Computed values

tetragonal TiV2N (P4/nmm) was studied in hybrid DFT (HSE06), where its formation energy from the elements equals -0.98 eV atom⁻¹.
LiAlSe2 (I-42d) (-2.4% uniaxial strain along [100]) was studied in DFT (LDA), where its volume equals 22.0 Å3/atom.
Within r²SCAN+rVV10, tetragonal Li3MgCr2Pd18 (I4mm) (remark: not the ground state) is found to have a total magnetic moment per atom of 0.26 μB per atom.
Within DFT (r2SCAN), orthorhombic YLuO3 (Pnma) is found to have an electron effective mass m* of 0.46 m₀.
rhombohedral Co3Ge2 (R-3m) was studied in MACE-MPA-0 (machine-learned potential), where its volume equals 13.0 Å3/atom.
Within hybrid DFT (HSE06), cubic AgBC4N4 (P-43m) is found to have an absorption edge at α = 10 μm⁻¹ of 6.118 eV, a reflectance at 589 nm of 4.638 %, a real refractive index (589 nm) of 1.549, an Im(ñ) at 589 nm of 0.000, a real refractive index (193 nm) of 1.884 and an Im(ñ) at 193 nm of 0.464.
Within hybrid DFT (HSE06), Li2InGaSe2Te2 (Aem2) is found to have a formation energy from the elements of -0.85 eV atom⁻¹.
ferroelectric perovskite CdTiO3 (Pna2_1) was studied in DFT (r2SCAN), where its volume equals 11.1 Å3/atom. As measured, it has a volume of 11.03 Å³/atom (diffraction).
Within GW (G0W0@r²SCAN), rhombohedral Ba3W2O9 (R-3m) is found to have a calculated bandgap of 4.39 eV.
monoclinic Nb2PdS4 (C2/m) was studied in HISS, where its calculated bandgap equals 0.00 eV.
Within DFT (LDA), monoclinic Ag3P11 (Cm) (+2% isotropic strain within the (100) plane) is found to have a calculated bandgap of 0.82 eV.
CsCl-type TiAu (under 2.5 GPa) was studied in DFT (PBEsol) (remark: doubtful), where its total magnetic moment per atom equals 0.32 μB per atom.